Formula & Symmetry & System & Method & Volume [Å³ per atom] & measured \\
\hline
FeB-type NdPt & - & - & DFT (r2SCAN) & 24 & NdPt (Cmcm): volume = 23.51 Å³/atom (diffraction) \\
half-Heusler MgAuSn & F-43m, cubic & - & DFT (r2SCAN) & 22 & volume = 21.95 Å³/atom (diffraction) \\
ordered PbZr$_{0.5}$Ti$_{0.5}$O$_{3}$ & P4mm, tetragonal & - & hybrid DFT (HSE06) & 14 & - \\
BaMg5As4 & P-3m1 & - & DFT (r2SCAN) & 24 & - \\
TiMoN$_{2}$ & P6$_{3}$/mmc, hexagonal & - & DFT (r2SCAN) & 10 & - \\
RbCuHfS$_{3}$ & Cmcm, orthorhombic & - & DFT (r2SCAN) & 22 & - \\
BiPt2Te3 & P-3m1 & - & r²SCAN+rVV10 & 25 & - \\
Ca2BN & C2/m & - & DFT (r2SCAN) & 20 & - \\
Ti$_{3}$Ru$_{4}$Si & R-3m, rhombohedral & - & DFT (r2SCAN) & 14 & - \\
Gd$_{3}$InN & Pm-3m, cubic & - & DFT (r2SCAN) & 23 & volume = 23.00 Å³/atom (diffraction) \\
Fe3Ni4Al & I4/mmm & - & DFT (r2SCAN) & 11 & - \\
LuAuAl & P-62m, hexagonal & - & DFT (PBEsol) & 19 & - \\
HfCuGa & P6$_{3}$mc, hexagonal & - & DFT (r2SCAN) & 16 & - \\
CaMg7Zn8Si16As32 & I-4 & - & r²SCANh & 23 & - \\
Ga$_{36}$ON$_{36}$ & Cm, monoclinic & no spin & DFT (r2SCAN) & 11 & - \\
Zr$_{5}$TaSi$_{4}$ & P4/m, tetragonal & - & DFT (r2SCAN) & 18 & - \\